Simulation summary

Formula	Symmetry	Method	Volume per atom [Å3/atom]	measured
AgBi$_{5}$S$_{8}$	F$\bar{4}$3m	r2SCAN+rVV10	27.6	-
Zn$_{3}$Te$_{2}$Se	Imm2	r2SCAN+rVV10	26.1	-
Ti2Sn	P-62m	r2SCAN	19.0	Ti2Sn (P63/mmc): volume 17.81 Å³/atom (diffraction)
Th$_{2}$NiSi$_{3}$	Fmmm	r2SCAN	19.9	-
CaLaFeSnO$_{6}$	Pc	HSE06	12.3	-
SrCuBi	P6$_{3}$/mmc	PBEsol	26.7	-
Na$_{2}$ZrTeO$_{6}$	R$\bar{3}$	r2SCAN	12.0	-
RhSi$_{31}$B$_{16}$P$_{16}$	C2	r2SCAN	15.2	-
denningite-type CuMnTe$_{4}$O$_{10}$	-	r2SCAN+U	15.4	-
CdZn$_{4}$S$_{5}$	P3m1	HSE06	21.0	-
TiCu2P	I41/amd	r2SCAN	12.7	-
MgAs$_{2}$O$_{4}$	P4$_{2}$/mbc	r2SCAN	14.0	-
Au$_{5}$Sn$_{4}$	I4/m	r2SCAN+rVV10	23.6	-
CsHgBi	P6$_{3}$/mmc	r2SCAN+rVV10	41.9	-
Fe3Ni	Cmmm	r2SCAN	11.5	-
Sn$_{2}$As$_{2}$Te$_{5}$	P$\bar{3}$m1	r2SCAN+rVV10	29.6	-
Th$_{2}$PdSi$_{3}$	Fmmm	r2SCAN+rVV10	20.7	-
Zr$_{3}$WN$_{6}$	Ia$\bar{3}$	r2SCAN	12.5	-
Hf$_{3}$ZrN$_{2}$	Amm2	r2SCAN	15.6	-
Cu$_{2}$BeGeS$_{4}$	I$\bar{4}$	r2SCAN+rVV10	16.9	-
Dy$_{5}$Si$_{2}$B$_{8}$	P4/mbm	r2SCAN	14.1	-
Bi7Ta3O18	P1	HSE06	14.8	volume 14.47 Å³/atom (293 K, diffraction)
double perovskite La$_{2}$MgIrO$_{6}$	-	PBEsol	12.2	-
CuCdAlS$_{3}$	Cm	r2SCAN+rVV10	20.2	-
Gd$_{4}$Mg$_{3}$Co$_{2}$	P2/m	r2SCAN	24.8	-
In5As3S3	Cm	r2SCAN+rVV10	27.4	-
La$_{15}$LuSi$_{24}$O$_{72}$	P1	r2SCAN	14.4	-
KPtIn3	I4mm	r2SCAN+rVV10	26.6	-
Ni$_{2}$C$_{6}$P$_{2}$O$_{9}$	P$\bar{4}$3m	r2SCAN+rVV10	17.8	volume 18.00 Å³/atom (diffraction)
La$_{2}$SbN	P4/nmm	r2SCAN+rVV10	26.8	-
V$_{3}$MoO$_{6}$	R3	r2SCANh	10.4	-
AlSiCN	P3m1	r2SCAN+rVV10	10.3	-